{"formula": "Ag2Li4BiSb", "sg": "P4/nmm", "case": "2 + 2 superlattice", "xc": "PET-MAD-S 1.6 (machine-learned potential)", "Hill-averaged shear modulus G_H [GPa]": 15.81, "aggregate Young's modulus Y (VRH) [GPa]": 41.49, "Hill-averaged Poisson ratio": 0.312, "polycrystalline longitudinal sound velocity [km s⁻¹]": 2.987, "isotropic aggregate V_S [km s⁻¹]": 1.561, "θ_D from elastic constants [K]": 197.0}
{"formula": "ZrPtGe", "sg": "F-43m", "xc": "PET-OMat-S (machine-learned potential)", "Hill-averaged shear modulus G_H [GPa]": 56.54, "aggregate Young's modulus Y (VRH) [GPa]": 149.6, "C11 [GPa]": 196.9, "C12 [GPa]": 113.2, "C44 [GPa]": 69.12}
{"formula": "orthorhombic AgNi2Sn", "sg": "Pmm2", "xc": "MACE-MPA-0 (machine-learned potential)", "Hill-averaged shear modulus G_H [GPa]": 32.74, "aggregate Young's modulus Y (VRH) [GPa]": 89.93, "frequency of the highest optical mode at Γ in the computed cell [cm-1]": 204.3}
{"formula": "monoclinic Ga4P2SbAs", "sg": "Pm", "case": "superlattice with a 2 + 2 repeat", "xc": "PET-OMAD-S (machine-learned potential)", "Hill-averaged shear modulus G_H [GPa]": 37.17, "aggregate Young's modulus Y (VRH) [GPa]": 93.93}
{"formula": "orthorhombic ZnHgS2", "sg": "Pmn2_1", "xc": "PET-MAD-S 1.6 (machine-learned potential)", "Hill-averaged shear modulus G_H [GPa]": 21.20, "aggregate Young's modulus Y (VRH) [GPa]": 57.22, "frequency of the highest optical mode at Γ in the computed cell [cm-1]": 313.1}
{"formula": "hexagonal WMoS4", "sg": "P-6m2", "xc": "rVV10", "Hill-averaged shear modulus G_H [GPa]": 37.44, "aggregate Young's modulus Y (VRH) [GPa]": 92.71, "C11 [GPa]": 216.6, "C12 [GPa]": 54.37, "C13 [GPa]": 13.05, "C33 [GPa]": 57.38}
{"formula": "Al2Ga2SbAs3", "sg": "P3m1", "case": "2 + 2 superlattice", "xc": "PET-MAD-S 1.6 (machine-learned potential)", "Hill-averaged shear modulus G_H [GPa]": 37.04, "aggregate Young's modulus Y (VRH) [GPa]": 92.85, "C11 [GPa]": 115.4, "C12 [GPa]": 42.16, "C13 [GPa]": 27.92, "C33 [GPa]": 138.5}
{"formula": "monoclinic Li4BaNaSi2", "sg": "P2_1/m", "case": "superlattice with a 2 + 2 repeat", "xc": "PET-MAD-S 1.6 (machine-learned potential)", "remark": "doubtful: it relaxed to a cell whose proportions differ from the given one's by over 8%", "Hill-averaged shear modulus G_H [GPa]": 12.64, "aggregate Young's modulus Y (VRH) [GPa]": 32.23, "Hill-averaged Poisson ratio": 0.275, "polycrystalline longitudinal sound velocity [km s⁻¹]": 4.256, "isotropic aggregate V_S [km s⁻¹]": 2.371, "θ_D from elastic constants [K]": 278.2}
{"formula": "Co2Ni2Si3Ge", "sg": "Pm", "case": "1 + 1 superlattice", "xc": "SevenNet-l3i5 (machine-learned potential)", "Hill-averaged shear modulus G_H [GPa]": 41.26, "aggregate Young's modulus Y (VRH) [GPa]": 114.5, "frequency of the highest optical mode at Γ in the computed cell [cm-1]": 386.5}
{"formula": "tetragonal AgPb", "sg": "P4/nmm", "case": "superlattice with a 2 + 2 repeat", "xc": "EAM (force field)", "Hill-averaged shear modulus G_H [GPa]": 14.62, "aggregate Young's modulus Y (VRH) [GPa]": 40.50, "Hill-averaged Poisson ratio": 0.385, "polycrystalline longitudinal sound velocity [km s⁻¹]": 2.659, "isotropic aggregate V_S [km s⁻¹]": 1.148, "θ_D from elastic constants [K]": 134.6}
{"formula": "orthorhombic CoPtPdNi", "sg": "Pmmm", "xc": "MACE-MPA-0 (machine-learned potential)", "Hill-averaged shear modulus G_H [GPa]": 85.82, "aggregate Young's modulus Y (VRH) [GPa]": 225.5, "frequency of the highest optical mode at Γ in the computed cell [cm-1]": 213.5}
{"formula": "rhombohedral WTeO6", "sg": "R32", "case": "superlattice with a 2 + 2 repeat", "xc": "SevenNet-0 (machine-learned potential)", "Hill-averaged shear modulus G_H [GPa]": 80.32, "aggregate Young's modulus Y (VRH) [GPa]": 174.3, "Hill-averaged Poisson ratio": 0.085, "polycrystalline longitudinal sound velocity [km s⁻¹]": 5.180, "isotropic aggregate V_S [km s⁻¹]": 3.489, "θ_D from elastic constants [K]": 484.6}
{"formula": "orthorhombic BaNi2AsP", "sg": "Cmme", "case": "superlattice with a 2 + 2 repeat", "xc": "MACE-MPA-0 (machine-learned potential)", "Hill-averaged shear modulus G_H [GPa]": 28.42, "aggregate Young's modulus Y (VRH) [GPa]": 74.38}
{"formula": "Th2N2BrCl", "sg": "P21/m", "case": "2 + 2 superlattice", "xc": "PET-MAD-S 1.6 (machine-learned potential)", "Hill-averaged shear modulus G_H [GPa]": 41.23, "aggregate Young's modulus Y (VRH) [GPa]": 101.7, "Hill-averaged Poisson ratio": 0.234, "polycrystalline longitudinal sound velocity [km s⁻¹]": 3.812, "isotropic aggregate V_S [km s⁻¹]": 2.247, "θ_D from elastic constants [K]": 270.5}
{"formula": "trigonal CdHgZn2S2Se2", "sg": "P3m1", "case": "superlattice with a 1 + 1 repeat", "xc": "PET-OMAD-S (machine-learned potential)", "Hill-averaged shear modulus G_H [GPa]": 20.62, "aggregate Young's modulus Y (VRH) [GPa]": 55.54, "C11 [GPa]": 86.71, "C12 [GPa]": 47.76, "C13 [GPa]": 41.54, "C33 [GPa]": 109.3}
{"formula": "orthorhombic KNaLi2Te2", "sg": "Pmma", "case": "superlattice with a 1 + 1 repeat", "xc": "MACE-MPA-0+D3(BJ) (machine-learned potential)", "Hill-averaged shear modulus G_H [GPa]": 11.51, "aggregate Young's modulus Y (VRH) [GPa]": 30.21}
{"formula": "tetragonal MgCdO2", "sg": "P-4m2", "xc": "MACE-MPA-0 (machine-learned potential)", "Hill-averaged shear modulus G_H [GPa]": 30.26, "aggregate Young's modulus Y (VRH) [GPa]": 82.18, "C11 [GPa]": 152.3, "C12 [GPa]": 48.00, "C13 [GPa]": 86.17, "C33 [GPa]": 121.6}
{"formula": "Ga2AlInN2As2", "sg": "P3m1", "case": "1 + 1 superlattice", "xc": "PET-OMat-S (machine-learned potential)", "Hill-averaged shear modulus G_H [GPa]": 30.53, "aggregate Young's modulus Y (VRH) [GPa]": 80.74, "C11 [GPa]": 100.2, "C12 [GPa]": 51.52, "C13 [GPa]": 56.55, "C33 [GPa]": 176.5}
{"formula": "CdMg3Se2S2", "sg": "Pm", "case": "2 + 2 superlattice", "xc": "PET-MAD-S 1.6+D3(BJ) (machine-learned potential)", "Hill-averaged shear modulus G_H [GPa]": 17.61, "aggregate Young's modulus Y (VRH) [GPa]": 47.71, "Hill-averaged Poisson ratio": 0.354, "polycrystalline longitudinal sound velocity [km s⁻¹]": 4.773, "isotropic aggregate V_S [km s⁻¹]": 2.267, "θ_D from elastic constants [K]": 260.8}
{"formula": "ZnHg2STe2", "sg": "P3m1", "xc": "Stillinger-Weber (force field)", "Hill-averaged shear modulus G_H [GPa]": 14.76, "aggregate Young's modulus Y (VRH) [GPa]": 40.50, "C11 [GPa]": 66.86, "C12 [GPa]": 42.14, "C13 [GPa]": 42.97, "C33 [GPa]": 89.31}
{"formula": "monoclinic CoPtNi2", "sg": "P2/m", "xc": "PET-OMat-S (machine-learned potential)", "Hill-averaged shear modulus G_H [GPa]": 100.8, "aggregate Young's modulus Y (VRH) [GPa]": 254.7}
{"formula": "GaP", "xc": "PET-OMat-S+D3(BJ) (machine-learned potential)", "Hill-averaged shear modulus G_H [GPa]": 51.21, "aggregate Young's modulus Y (VRH) [GPa]": 127.2, "C11 [GPa]": 129.0, "C12 [GPa]": 58.58, "C44 [GPa]": 65.80, "Hill-averaged Poisson ratio": 0.242, "observed": "shear modulus = 55.3 GPa (isotropic average of measured elastic constants), Young's modulus = 140 GPa, C11 = 141.2 GPa (cubic ZnS structure), C12 = 62.03 GPa (zinc blende, 300 K), C44 = 70.3 GPa (cubic), Poisson's ratio = 0.31 (single crystal)"}
{"formula": "monoclinic AuCuPd", "sg": "P2/c", "case": "superlattice with a 2 + 2 repeat", "xc": "PET-OMat-S (machine-learned potential)", "Hill-averaged shear modulus G_H [GPa]": 35.18, "aggregate Young's modulus Y (VRH) [GPa]": 97.70}
{"formula": "PtRuNi2Si2Ge2", "sg": "Pm", "case": "1 + 1 superlattice", "xc": "PET-OMat-S (machine-learned potential)", "Hill-averaged shear modulus G_H [GPa]": 55.85, "aggregate Young's modulus Y (VRH) [GPa]": 149.7, "frequency of the highest optical mode at Γ in the computed cell [cm-1]": 372.4, "Hill-averaged Poisson ratio": 0.340, "polycrystalline longitudinal sound velocity [km s⁻¹]": 5.063, "isotropic aggregate V_S [km s⁻¹]": 2.493}